DFT results

monoclinic HfSnS2Se2 in Pm by PET-OMAD-S+D3(BJ) (machine-learned potential) -> volume 22.2 Å³/atom
orthorhombic GaAl5P6 in Pmm2 by GFN1-xTB (tight binding) -> volume 21.6 Å³/atom
orthorhombic TiTaAl4 in Amm2 by PET-MAD-S 1.6 (machine-learned potential) -> volume 15.7 Å³/atom
cubic LiAg2Ga in Fm-3m by DFT (PBE) -> volume 16.2 Å³/atom
cubic WAu3 in Fm-3m by EAM (force field) -> volume 17.4 Å³/atom
WCrO6 in Pmm2 by DFT (PBEsol) (remark: doubtful) -> volume 13.3 Å³/atom
monoclinic Ba2HfZrS6 in P21/c by r2SCAN meta-GGA -> volume 24.8 Å³/atom
orthorhombic Sn2SiGeO8 in Pmmm by SevenNet-0 (machine-learned potential) -> volume 10.8 Å³/atom
trigonal YTiCdSi2 in P3m1 by PET-OMat-S (machine-learned potential) -> volume 21.5 Å³/atom
monoclinic AgCrSTe in Cm by PET-OMat-S (machine-learned potential) -> volume 22.0 Å³/atom
rhombohedral Ga2ScAlO6 in R3 by DFT (PBEsol) -> volume 9.9 Å³/atom
orthorhombic KLaSi2O6 in Pmn21 by DFT (PBEsol) -> volume 15.6 Å³/atom
RhTe2 in Pnnm by DFT (PBEsol) -> volume 23.7 Å³/atom; vs measured: RhTe2 (Pa-3): volume 22.27 Å³/atom (diffraction)
tetragonal B2AsBi in P-4m2 by PET-OMat-S (machine-learned potential) -> volume 17.3 Å³/atom
VCoSi in Pnma by DFT (PBEsol) -> volume 11.7 Å³/atom; vs measured: volume 12.23 Å³/atom (293 K, diffraction)
tetragonal calcium titanate perovskite by DFT (PBEsol) -> volume 11.1 Å³/atom; vs measured: volume 11.76 Å³/atom (298 K, diffraction)